First-principles data

CaNiSi2 (space group P63/mmc, #194) / r2SCAN meta-GGA / density of electronic states g(E) within roughly 0.2 eV on either side of the Fermi level: 0.293 states/eV per atom / structural energy difference relative to the Cmcm form: 14.98 meV atom⁻¹
ordered Cs2PdTe1.5Se0.5 (space group C2/m, #12), Cm order with 0% unlike pairs / r²SCAN+rVV10 / average electron effective mass: 0.71 m_e
W3MoO12 (space group I4mm), +2% biaxial strain in the (110) plane / HSE06 hybrid DFT / calculated lowest direct band-gap energy E_dir: 1.440 eV / E_strained − E_unstrained: 6.714 meV atom⁻¹ / average in-plane stress (tensile positive): 4.008 GPa
Hf4GaS8 (space group F-43m, #216) / GGA-PBEsol / formation energy per atom: -1.44 eV/atom
L10 TiIr, -2.4% uniaxial strain along [001] / GGA-PBEsol (remark: doubtful) / E_strained − E_unstrained: 6.801 meV atom⁻¹
Lu2FeIn (space group P4/mmm, #123), on the lattice of Sc2FeIn / r2SCAN meta-GGA / reflectivity at 589 nm: 45.51 % / n(589 nm): 3.172 / k at 589 nm: 2.425 / n(193 nm): 1.405 / k at 193 nm: 2.143
NpFe2Si2 (space group I4/mmm, #139) / SCAN+rVV10 / magnetic moment per atom: 0.45 μB/atom
KLiPb2S3 (space group Cm, #8) / rVV10 / calculated lowest direct band-gap energy E_dir: 1.244 eV
Cd4MnPd5 (space group P4/mmm), spins alternating (001) planes / r2SCAN meta-GGA / magnetic moment per atom: 0.00 μB/atom
C20H17ClN2O4 (space group P1), at 2 GPa / HSE06+D3 / mean atomic volume: 8.8 A^3/atom; vs observed: C20H17ClN2O4 (P1) at ambient pressure: volume 10.29 Å³/atom (296 K, diffraction)
In2GeS4 (space group I-4m2, #119), at 2 GPa / r2SCAN meta-GGA / density of electronic states g(E) within roughly 0.2 eV on either side of the Fermi level: 0.127 states/eV per atom
BaPbSe3 (space group I4/mcm) / PET-MAD-S 1.6 (machine-learned potential) / mean atomic volume: 33.7 A^3/atom